{"compound": "Ga₃P₂As", "space_group": "Cm, No. 8", "method": "r2SCAN", "unit cell dimension a [Å]": 14.50, "length of lattice vector b [Å]": 3.892, "length of lattice vector c [Å]": 9.302}
{"compound": "WNbSe₂Te₂", "space_group": "P3m1, No. 156", "system": "As at the Se position (next to 3 Nb), 25% As doping", "method": "rev-vdW-DF2", "unit cell dimension a [Å]": 3.479, "length of lattice vector c [Å]": 13.46, "volume change per atom [%]": -0.165}
{"compound": "Hf₃S₂Se₂Te₂", "space_group": "C2, No. 5", "method": "r2SCAN+D3(BJ)", "unit cell dimension a [Å]": 6.550, "length of lattice vector b [Å]": 11.34, "length of lattice vector c [Å]": 6.544, "theoretical density [g/cm³]": 6.933, "mean NN distance [Å]": 2.636, "β (conventional cell) [deg]": 93.67}
{"compound": "marcasite-type ruthenium diphosphide", "space_group": "Pnnm, No. 58", "experimental value": "a = 5.117, b = 5.891, c = 2.871 Å (diffraction, on the paper's own axes)", "method": "PBE", "unit cell dimension a [Å]": 5.141, "length of lattice vector b [Å]": 5.922, "length of lattice vector c [Å]": 2.899}